Computed values

Crystal; Symmetry; System; experimental value; Functional; Remark; Result
ZrTe2Se; P2_1/m, no. 11; -; -; r2SCAN+rVV10; -; "crystal density 6.31 g cm⁻³; energy above the lowest-energy combination of other phases 42 meV per atom; cohesion energy 4.39 eV atom⁻¹; N(EF) 0.14 per eV per atom"
0.12% Nb-doped Cu with 200 nm grains and Σ5(100) twist GBs; -; -; -; PBE with saddles; -; "solute concentration in the grain interior 0.085 at%; energy change on segregation -0.620 eV; log10 of the time-to-failure (TTF) in h 3.96"
WO3; P2_1/c, no. 14; -; WO3 (P4/nmm): volume = 13.83 Å³/atom (diffraction); DFT (r2SCAN); -; volume 13 Å3/atom
V4ZnGe2Si; I4/mcm; (110) surface; -; RPBE; -; "hydrogen adsorption energy calculated with the RPBE functional -0.92 eV; nitrogen adsorption energy calculated with the RPBE functional -2.30 eV; ΔE_H* − ΔE_N* (RPBE) 1.38 eV"
NpO3; C2/c, no. 15; -; -; DFT (r2SCAN); -; volume 18 Å3/atom
CaHg2F6; I4/mmm, no. 139; -; -; r2SCAN+rVV10; -; "crystal density 7.42 g cm⁻³; cohesion energy 3.53 eV atom⁻¹"
Sn solute in (001)-oriented Ge (+3.8% strain) in contact with Cl at Δμ = −0.09 eV; -; -; -; DFT (r2SCAN); -; "surface energy γ 0.308 J/m²; clearing chemical potential -0.875 eV; average of the surface stress 0.00871 N/m; absolute chemical potential offset from the nearest phase boundary 0.080 eV; energy change on segregation -0.169 eV"
(112)-oriented ThCoSi3 surface; I4mm, no. 107; no spin; -; r2SCAN+rVV10; -; surface energy 1.7 J/m²
BaCu4As2; R-3m, no. 166; -; -; DFT (r2SCAN); -; net magnetic moment μ 0.0 μ_B/atom
(001)-oriented CsSc5AlTe2 surface; P4/mmm, no. 123; -; -; DFT (PBE); -; surface energy 0.2 J/m²
LiCa; Pm-3m, no. 221; face: (1 0 0); -; r2SCAN, with faces that PET-OMat relaxed and DFT didn't; -; formation energy ΔEf of a 5 nm nanocrystal, based on slabs optimized with a machine-learning force field alone 0.107 eV atom⁻¹
SiO2: α-quartz with 1 B and 2 N added, and 1 O and 1 Si removed, structure a9fe6a; -; -; -; DFT (r2SCAN); -; total energy change from the initial state -2.62 eV
LaZrN2; P4/nmm, no. 129; -; -; DFT (r2SCAN); -; "crystal density 6.44 g cm⁻³; cohesion energy 6.41 eV atom⁻¹; N(EF) 0.297 per eV per atom"
SrPdSb; Pnma; (210) surface; -; r2SCAN+rVV10; -; E_vac − EF 3.7 eV
glaserite-type K3TmV2O8; -; -; -; hybrid DFT (HSE06); 4f levels left out; computed bandgap energy 5.0 eV
Ir2Sb; Fd-3m, no. 227; -; -; DFT (PBE); -; volume 18 Å3/atom